monoclinic SnHfSe$_{4}$ in P2/m, #10
functional: DFT (LDA)
density of states within about 0.2 eV of the Fermi energy: 0.252 states/eV per atom

CsCl-type KCl(110) surface, film thickness 13.6 Å
functional: HSE06@PBE
calculated direct gap E$_{g}$,dir: 5.472 eV
experimental value: bulk KCl (NaCl structure, Fm-3m): band gap = 8.5 eV (approximate value)

Bi$_{6}$Te$_{5}$SSe$_{3}$, two-dimensional structure
functional: DFT (PBEsol)
remark: doubtful
EA: 4.96 eV

orthorhombic Mg$_{6}$S$_{3}$SeTe$_{2}$ in Pmm2, #25, neutral point defect V$_{Mg}$ (site 2 of 6), 24-atom supercell
functional: PBEsol+D3(BJ)
remark: doubtful: the moment doesn't fit the electron count, so bands are partly filled on this k-mesh
total spin magnetic moment of the cell: 0.816 μ_B
max. atomic spin moment m$_{s}$: 0.241 μ_B

InAl2N3 in Cmc21, neutral In-on-Al antisite (site 1 of 2), 24-atom cell
functional: PBE+D4
calculated largest E$_{g}$ near the Fermi energy: 1.545 eV
calculated electronic gap between occupied and empty levels: 1.545 eV

orthorhombic MoWTa(110) surface in Fmm2, #42, film thickness 6.6 Å
functional: RPBE
density of states within about 0.2 eV of the Fermi energy: 1.089 states/eV per atom

trigonal Ni$_{3}$AlBe$_{2}$ in P$\bar{3}$m1, #164
functional: DFT (r2SCAN)
calculated bandgap: 0.00 eV

orthorhombic W$_{2}$GeSiO$_{8}$ in Pmmm, #47, neutral point defect V$_{W}$ (site 2 of 2), 36-atom supercell
functional: DFT (PBE)
density of states within about 0.4 eV of the Fermi energy: 0.190 states/eV per atom

monoclinic WSSe in Cm, #8, two-dimensional structure, 2-layer
functional: r²SCAN+D3(BJ)
calculated bandgap: 1.49 eV
experimental value: WSSe (P3m1): optical gap = 1.84 eV (film, 1 layer, photoluminescence band centre)

orthorhombic GeS in Pnma, #62
functional: HSE06@PBE
calculated direct gap E$_{g}$,dir: 1.772 eV
experimental value: smallest direct gap = 1.7 eV (single crystal, 20 K, photoreflectance)

NaTl-type LiZn in Fd-3m
functional: DFT (PBE)
density of states within about 0.2 eV of the Fermi energy: 0.313 states/eV per atom
average electron speed at the Fermi level: 10.05 10⁵ m/s

InAl3N4 in Cm, neutral Al vacancy (site 1 of 3), 32-atom cell
functional: DFT (PBEsol)
average displacement of first-nearest-neighbor atoms away from the defect site: 0.243 Å
maximum host-atom displacement: 0.306 Å

1T-HfS2 in P-3m1, sheet, 2 layers
functional: SevenNet-l3i5+D3(BJ) (machine-learned potential)
energy of cleavage: 0.40 J/m2

trigonal GaAlN$_{2}$(11$\bar{2}$0) surface in P3m1, #156, film thickness 6.3 Å
functional: DFT (PBE)
avg. NN distance r$_{NN}$: 1.853 Å
film thickness (nucleus to nucleus): 4.869 Å
minimum nearest-neighbour distance: 1.803 Å

ilmenite (FeTiO$_{3}$)
functional: HSEsol
calculated bandgap: 1.74 eV

wurtzite AlAs, point defect Te$_{As}$, substitution level 1/18
functional: DFT (PBEsol)
lattice parameter a: 4.052 Å
lattice parameter c: 6.540 Å
doped-site bond distance d$_{avg}$, averaged over the 4 nearest neighbours: 2.693 Å
volume change per atom: 1.454 %

monoclinic H$_{2}$MnO$_{2}$ in C2/m, #12, point defect Ni$_{Mn}$, substitution level 1/6
functional: LAK
total spin magnetic moment of the cell: 3 μ_B
max. atomic spin moment m$_{s}$: 4.553 μ_B

tetragonal Al$_{3}$Cu$_{2}$(101) surface in I4/mmm, #139, film thickness 5.4 Å
functional: DFT (r2SCAN)
WF: 4.35 eV

PbSiGe2 in R3m, (11-20) surface, 4.2 Å film
functional: DFT (PBE)
EA: 4.14 eV

paralaurionite (HPbOCl), two-dimensional structure, 1-layer slab
functional: DFT (LDA)
IP: 6.24 eV

rhombohedral Al$_{2}$YLaO$_{6}$ in R32, #155, neutral point defect La$_{Y}$, supercell size: 40 atoms, reference: pure elements
functional: DFT (PBE)
E$_{f}$: -0.06 eV

monoclinic KRbSe$_{3}$ in Cm, #8
functional: DFT (r2SCAN)
electron effective mass m*: 0.45 m0

Ta2O5 in Pmmn, (010) surface, 13.0 Å film
functional: DFT (PBE)
remark: doubtful: the cell's symmetry or starting geometry may have kept it from a lower structure
EA: 4.60 eV
experimental value: Ta2O5 (phase not stated): electron affinity = 3.3 eV

wurtzite GaN in P63mc
functional: GFN1-xTB (tight binding)
mean atomic volume: 13.0 Å^3/atom
experimental value: volume = 11.52 Å³/atom (diffraction)